Calculated properties

As measured, Ni2TiGa (Fm-3m) has a volume of 12.71 Å³/atom (diffraction). Calculations on Heusler Ni2TiGa with r2SCAN+rVV10 yield an average volume per atom of 12.3 Å^3/atom. With PBE0, we obtain for Eu3In2P4 (Pnnm, no. 58) a formation energy of -0.97 eV/atom. When Cu2ZnSnSe4 (I-4) is measured, the formation enthalpy is -392 kJ/mol (calorimetry of direct synthesis from the elements). Calculations on Cu2ZnSnSe4 (I-42m) with r2SCAN, corrected for spin-orbit coupling yield a formation energy of -0.47 eV/atom. Calculations on Re3B (Cmcm, no. 63) with revPBE+D3 yield a formation energy of -0.25 eV/atom. Experiment gives Cs2TeBr6 (Fm-3m) an optical gap of 1.9 eV (powder, absorption edge). Calculations on vacancy-ordered double perovskite Cs2TeBr6 (Fm-3m) with vdW-DF2 yield a computed band gap Eg of 1.82 eV. When MgAg (Pm-3m) is measured, the bulk modulus is 65.5 GPa (beta', single crystal, 300 K, from single-crystal elastic constants). With RPBE, we obtain for B2 MgAg an incompressibility of 57 GPa. In experiments on Bi2O2Se (I4/mmm), the volume is 18.49 Å³/atom (diffraction). With HSE06+D3, we obtain for bismuth oxyselenide (Bi2O2Se) (I4/mmm, no. 139) an average volume per atom of 17.6 Å^3/atom. With BLYP, we obtain for CuHg(SeO3)2 (P2_1/c, no. 14) (remark: it relaxed far from the starting structure) a lattice parameter along the a axis of 14.964 Å, a unit-cell parameter b of 14.510 Å, a unit-cell edge length c of 8.257 Å and a unit cell parameter beta of 98.05 °.